First-principles data

* wurtzite aluminium arsenide (space group P6_3mc), using the GaAs cell parameters: HSE calculated VBM–CBM gap 2.42 eV [experiment: unstrained AlAs (cubic, F-43m): band gap = 2.16 eV (indirect)]
* In2Ga2SSe3 (space group P3m1), biaxial ε∥ = -1.5%, (0001) plane: HSE06@PBE calculated VBM–CBM gap 1.45 eV
* W2Se3Te, ultrathin sheet, uniaxial ΔL/L0 = -1.5% along the in-plane direction orthogonal to a shortest lattice vector: GGA-PBEsol calculated VBM–CBM gap 1.47 eV
* PbTiO3 (space group Pm-3m), at 5 GPa: HSEsol calculated VBM–CBM gap 2.61 eV
* CdI2-type anhydrous magnesium chloride, biaxial ε∥ = +1%, (0001) plane: GW (G₀W₀@PBE) calculated VBM–CBM gap 7.98 eV [experiment: unstrained MgCl2 (R-3m): band gap = 7.5 eV (estimated from Cl K X-ray emission and absorption spectra)]
* calcite-type magnesium carbonate: GW (G₀W₀@PBE) calculated VBM–CBM gap 8.39 eV
* GeTiO3 (space group Amm2): GW (G₀W₀@PBE) calculated VBM–CBM gap 3.72 eV
* tetragonal tin(II) oxide, biaxial ε∥ = +1.6%, (100) plane: DFT-LDA (remark: doubtful: the gap is so narrow that the bands may be crossed or inverted) calculated VBM–CBM gap 0.09 eV [experiment: unstrained SnO (P4/nmm): band gap = 0.7 eV (indirect, approximate)]
* Bi2Al4O9 (space group Pbam), +2% biaxial strain in the (001) plane: PBE0@PBE calculated VBM–CBM gap 4.84 eV
* SrZrZn4Sb4 (space group P2/m): GGA-PBEsol calculated VBM–CBM gap 0.00 eV
* SbIn2As3 (space group P-6m2): PBE+D3 calculated VBM–CBM gap 0.00 eV
* intermetallic KPtIn (space group F-43m): RPBE calculated VBM–CBM gap 0.00 eV
* barium zirconium titanium oxide Ba2ZrTiO6 (space group Amm2): HSE06+D3(BJ)-ATM calculated VBM–CBM gap 4.33 eV [experiment: Ba2ZrTiO6 (alloy, Pm-3m): band gap = 3.3 eV (diffuse reflectance)]
* HGaO2 (space group Pnnm): HSE06@PBE calculated VBM–CBM gap 5.12 eV [experiment: HGaO2 (Pnma): band gap = 4.9 eV (nanostructure, UV-vis absorption)]
* calcite-type indium(III) borate: GW (G₀W₀@PBE) calculated VBM–CBM gap 4.91 eV [experiment: band gap = 5.4 eV (powder)]
* Sn3S5Se (space group P3m1), at 1 GPa: DFT-LDA calculated VBM–CBM gap 0.63 eV
* magnesium zirconium titanium sulfide Mg2ZrTiS6 (space group R3), uniaxial strain ε = -1% along [11-20]: GGA-PBE calculated VBM–CBM gap 1.06 eV
* Ti3N2O3 (space group Cmcm): PBE0 calculated VBM–CBM gap 3.48 eV
* MoSeTe (space group P-6m2), biaxial ε∥ = -1.2%, (0001) plane: HSE03 calculated VBM–CBM gap 0.82 eV
* CaMn2SbBi (space group P3m1), uniaxial strain ε = -0.8% along [11-20]: DFT-LDA calculated VBM–CBM gap 0.00 eV
* SiO2 (space group Ima2), at 8 GPa: DFT-LDA calculated VBM–CBM gap 5.60 eV [experiment: SiO2 (quartz, P3121) at ambient pressure: band gap = 9.0 eV (approximate)]
* silver copper chloride AgCuCl2 (space group P3m1), at 2 GPa: HSEsol calculated VBM–CBM gap 1.94 eV
* RbNaPb2Cl6 (space group P4/mmm), at 3 GPa: HSE06+D3(BJ) calculated VBM–CBM gap 1.97 eV
* Sc2ZnGeO6 (space group P-6m2), on the lattice of Sc2ZnSiO6: RPBE (remark: doubtful: the gap is so narrow that the bands may be crossed or inverted) calculated VBM–CBM gap 0.02 eV